Calculated properties

At the Hartree-Fock level, c-zirconium(IV) nitride (I-43d) (-1% (001) biaxial strain) (remark: without LO-TO splitting) shows a highest zone-center phonon of 771 cm-1.

At the DFT (PBEsol) level, cubic SnAgY₂ (Fm-3m) shows a lowest optical phonon at the zone centre (negative if imaginary) of 72.76 cm⁻¹, an electron-phonon coupling constant λ of 0.426 and an electrons' mean free path at 300 K of 3.593 nm.

At the SCAN level, monoclinic AgMgSe₂O₆ (C2/m) (uniaxially strained by +1.2% along [100]) shows a density of states within about 0.2 eV of the Fermi level of 0.234 states/eV per atom.

At the optB86b-vdW level, orthorhombic Zr₂HfSc (Cmmm) shows a formation energy of 0.03 eV/atom.

According to PET-OMat-S (machine-learned potential), trigonal TiNb₃TaN₅ (P3m1) has a volume of 10.8 Å³/atom.

At the AM05 level, Mg2CdSc6In3 (C2/m) (+1.2% biaxial strain in the (100) plane) shows a density of states within about 0.4 eV of the Fermi level of 0.923 states/eV per atom.

According to DFT (PBEsol), monoclinic CdZn₂HgSSe₃ (Cm) (-1.5% (001) biaxial strain) (remark: without LO-TO splitting) has a highest zone-center phonon of 277 cm-1.

According to N12, rhombohedral Nb₃ZrC₃ (R3m) (pressure: 4.5 GPa) has a volume of 12.3 Å³/atom.

According to r2SCAN+D3(BJ), monoclinic GaIBr (C2/m) has a bulk modulus of 10 GPa.

At the DFT-LDA level, trigonal Ga₃InP₃As (P3m1) shows a calculated smallest direct gap of 0.602 eV.

According to DFT (PBEsol), monoclinic Pb₃Sn₃S₂Se₄ (C2) has a density of 7.124 g/cm³, a mean distance to the nearest neighbour of 2.932 Å, a lattice constant a of 7.292 Å, a lattice constant b of 12.63 Å, a lattice constant c of 7.292 Å and a β of the conventional cell of 109.5 °.

According to DFT (r2SCAN), rhombohedral In₅As₂Sb₃ (R-3m) has a density of states within about 0.2 eV of the Fermi level of 0.555 states/eV per atom, a shear modulus (Hill average) of 23.18 GPa, a Young's modulus (Hill average) of 61.65 GPa, an elastic constant C11 of 92.13 GPa, an elastic constant C12 of 38.10 GPa and an elastic constant C13 of 50.71 GPa.

At the TPSS level, tetragonal CuSrSi (P4/nmm) shows a density of states within about 0.2 eV of the Fermi level of 0.481 states/eV per atom.

According to hybrid DFT (HSE06), Zn4S3O (P63mc) has a volume of 17.7 Å³/atom.

Experiment gives TaC (Fm-3m) a volume of 11.04 Å³/atom (diffraction). According to SCAN, WC-type tantalum carbide has a volume of 11.4 Å³/atom.

According to DFT-LDA, vacancy-ordered double perovskite cesium hafnium chloride has a volume of 27.6 Å³/atom.

According to evGW0@PBEsol, orthorhombic lanthanum yttrium oxide (Pnma) (+2.4% (001) biaxial strain) has a calculated band gap of 7.84 eV.

According to hybrid DFT (HSE06), rhombohedral Zn₃CdSe₃Te (R3m) (at the lattice parameters of MgZn₃Se₃Te) has a calculated band gap of 1.50 eV.

According to PBEsol+SOC, trigonal Cd₂SrO₃ (P-3m1) has a calculated smallest direct gap of 0.810 eV.

According to DFT (r2SCAN), rhombohedral WNbTa₂C₃ (R3m) has a resistivity from phonons at 300 K (in the basal plane) of 37.56 μΩ cm, a resistivity from phonons at 300 K (along c) of 62.31 μΩ cm, an electron-phonon coupling constant λ of 0.523 and an electrons' mean free path at 300 K of 4.041 nm.

At the DFT (r2SCAN) level, Li2AuCu3 (P4/mmm) shows a lowest optical phonon at the zone centre (negative if imaginary) of 92.47 cm⁻¹.

According to DFT (PBEsol), monoclinic GaCuMgSe₃ (Cm) has a calculated smallest direct gap of 0.224 eV.

According to DFT (PBEsol), tetragonal aluminum phosphide (AlP) (P4₂/mnm) (+1.5% (100) biaxial strain) has an energy relative to the unstrained cell of 3.394 meV/atom and a mean in-plane stress, positive in tension of 1.781 GPa.

At the DFT (PBEsol) level, hexagonal V₂WB₆ (P6/mmm) shows a volume of 8.0 Å³/atom.